| Formula | Symmetry | System | Functional | Remark | Result | measured |
|---|---|---|---|---|---|---|
| NaLaZr2O6 | No. 225 | - | TPSS | doubtful | electron effective mass 0.62 mₑ | - |
| rutile TiO2 | P42/mnm | -0.5% biaxial strain in the (001) plane | GW (G0W0 from PBEsol) | - | computed minimum direct band gap 3.268 eV | unstrained TiO2 (rutile, P42/mnm): smallest direct gap = 3.2 eV |
| ZrSi3O8 | C2/m | - | PET-OMat-S (machine-learned potential) | - | V/N 9.2 Å3/atom | - |
| TaNbW2S4Se4 | No. 187 | - | r²SCAN+rVV10 | - | average DOS within approximately ±0.4 eV of the Fermi level 0.381 states/eV per atom | - |
| Cd3BeS3Se | No. 160 | +1.5% shear deformation between [1-100] and [11-20] | LDA | - | computed minimum direct band gap 1.262 eV | - |
| La2CoNi7Zn2 | No. 187 | +2% (0001) biaxial strain | PBEsol | - | lattice strain perpendicular to the (0001) planes -1.397 % | - |
| PbTa2O6 | R3 | - | MS2 | doubtful: it includes the strain energy of another functional's geometry | E_form -2.48 eV/atom | - |
| Mo2ReS3Se3 | - | two-dimensional crystal, strained +1.5% along both in-plane axes | r²SCAN+rVV10 | doubtful | electron work function 4.41 eV | - |
| SrPbZrHfO6 | No. 82 | - | MACE-MPA-0 (machine-learned potential) | - | V/N 14.3 Å3/atom | - |
| gadolinium hexaboride | No. 221 | - | LDA | - | net spin moment 0.96 Bohr magnetons per atom | - |
| tetragonal barium titanate | No. 99 | - | PBEsol | - | theoretical density 6.118 g/cm^3; average distance from each atom to its closest neighbor 2.088 angstrom; a-axis lattice constant 3.959 angstrom; lattice constant c 4.038 angstrom; closest interatomic contact involving titanium 1.849 angstrom | density = 6.02 g/cm³ (300 K), a = 3.992, c = 4.027 Å (powder, 295 K, XRD peak positions) |
| NaCuSe | P4/nmm | +2.4% biaxial strain in the (110) plane | PBE+D3(BJ)+U | - | softest optical mode frequency at q = 0 (negative if unstable) 63.42 cm-1 | - |
| ScAlIn2N4 | P2/m | +2% biaxial strain in the (001) plane, other dimensions held | HSE06 | - | computed minimum direct band gap 1.890 eV | - |
| CaMn2Sb2 | P-3m1 | -2.4% biaxial strain in the (0001) plane | PBE | doubtful | average DOS within approximately ±0.2 eV of the Fermi level 0.364 states/eV per atom | - |
| AlBNP | No. 160 | - | PBEsol | - | E_form -0.82 eV/atom | - |
| HfTa3C2O2 | P3m1 | - | PBE | - | E_form -1.02 eV/atom | - |
| Ba3P4 | No. 43 | - | PBEsol | - | V/N 28.9 Å3/atom | volume = 29.74 Å³/atom (diffraction) |
| MgSnZnO3 | No. 156 | - | SevenNet-0 (machine-learned potential) | - | V/N 15.4 Å3/atom | - |
| Be2YNbSi2 | P-3m1 | +2% biaxial strain in the (0001) plane, other dimensions held | PBEsol | - | average DOS within approximately ±0.2 eV of the Fermi level 0.221 states/eV per atom; energy difference ΔE with respect to the unstrained lattice 11.82 meV per atom; half-trace of the in-plane stress tensor (compression negative) 6.405 GPa | - |
| KIn2Cl3 | No. 71 | - | PBE | - | softest optical mode frequency at q = 0 (negative if unstable) -47.73 cm-1 | - |
| ordered Mg0.5Zn0.5O | No. 156 | - | WC | - | computed minimum direct band gap 1.443 eV | Mg0.5Zn0.5O (alloy, P63mc): band gap = 4.5 eV (film) |
| HfZrN2 | P-6m2 | +1.6% biaxial strain in the (0001) plane | PBEsol | - | average DOS within approximately ±0.2 eV of the Fermi level 0.248 states/eV per atom; energy difference ΔE with respect to the unstrained lattice 10.76 meV per atom; half-trace of the in-plane stress tensor (compression negative) 9.612 GPa | - |
| zirconium diselenide | No. 137 | - | LAK | doubtful: it includes the strain energy of another functional's geometry | E_form -1.18 eV/atom | - |
| BiVS4 | No. 10 | +1% (100) biaxial strain | PBE+D3(BJ) | - | average DOS within approximately ±0.2 eV of the Fermi level 0.359 states/eV per atom; spin polarization ratio near the Fermi energy 33.90 %; energy difference ΔE with respect to the unstrained lattice 1.572 meV per atom; half-trace of the in-plane stress tensor (compression negative) 1.426 GPa | - |